PBEsol+D3(BJ) run on CuAgAl2Se4 (I-4), +2% biaxial strain in the (001) plane finished: calculated band gap = 0.82 eV
r2SCAN run on ordered Ga2S1.5Te1.5 (No. 71), under an applied pressure of 4 GPa finished: calculated band gap = 0.00 eV
GW (G0W0 from PBEsol) run on ordered Al0.75In0.25P (No. 215) finished: calculated band gap = 2.26 eV
HSE06@PBE run on AlGaAsP (No. 25), -2.4% (010) biaxial strain finished: calculated band gap = 1.73 eV
HSE06 run on GeSc2Se4, 2D slab, in-plane ε_xx = ε_yy = +0.75% finished: calculated band gap = 0.49 eV
PBEsol run on TiSiC2 (No. 160) finished: calculated band gap = 1.23 eV
HSE06@PBE run on ordered Sn0.25Si0.75C (No. 156) finished: calculated band gap = 1.95 eV
PBEsol run on CaBi2O4 (No. 160) finished: calculated band gap = 1.50 eV
HSE06@PBE run on ordered Cd0.75Zn0.25Se (No. 6), +2.4% strain applied along the [100] axis finished: calculated band gap = 1.39 eV
LDA (VWN) run on alpha-SnO, +0.8% (100) biaxial strain (remark: doubtful: so small a gap may close between the k-points) finished: calculated band gap = 0.07 eV; vs experimental value: unstrained SnO (P4/nmm): band gap = 0.7 eV
r²SCAN+rVV10 run on Li6CoMnN4 (No. 23), +1.5% (001) biaxial strain (remark: doubtful) finished: calculated band gap = 0.00 eV
PBE run on ordered Cd0.5Zn0.5Te (No. 156) finished: calculated band gap = 0.61 eV
PBE run on Y2O2Se (No. 139) finished: calculated band gap = 2.19 eV
LDA run on BiTaO4 (No. 88) finished: calculated band gap = 3.29 eV; vs experimental value: BiTaO4 (phase not stated): band gap = 2.6 eV
PBE0@PBE run on Bi2Sb2Se3Te3 (No. 6) finished: calculated band gap = 0.73 eV
LDA run on CuO (No. 131), under an applied pressure of 8 GPa finished: calculated band gap = 0.00 eV
r2SCAN run on LuScB2S6 (No. 148) finished: calculated band gap = 1.99 eV
PBE run on YSi2TaO8 (No. 119), -2% strain applied along the [100] axis finished: calculated band gap = 3.39 eV
PBEsol run on InGaNSb (No. 160), +2.4% biaxial (10-10) strain at constant perpendicular cell length finished: calculated band gap = 0.00 eV
HSE06@PBE run on BN (P-6m2), +3% uniaxial strain along [11-20] finished: calculated band gap = 5.56 eV; vs experimental value: unstrained BN (P-6m2): optical gap = 6.04 eV (deep-UV cryogenic micro-photoluminescence of the exciton)
r2SCAN run on B1 NaF, +2% [110] uniaxial strain, lateral dimensions fixed finished: calculated band gap = 6.84 eV; vs experimental value: unstrained NaF (Fm-3m): band gap = 11.5 eV
PBE run on Sr2ZrTiO6 (I4/m) finished: calculated band gap = 2.60 eV
SCAN run on Ge2SbInTe5 (P3m1) (remark: doubtful: the gap is so narrow that the bands may be crossed or inverted) finished: calculated band gap = 0.10 eV
PBE+D3(BJ) run on AlPS4 (No. 112) finished: calculated band gap = 2.42 eV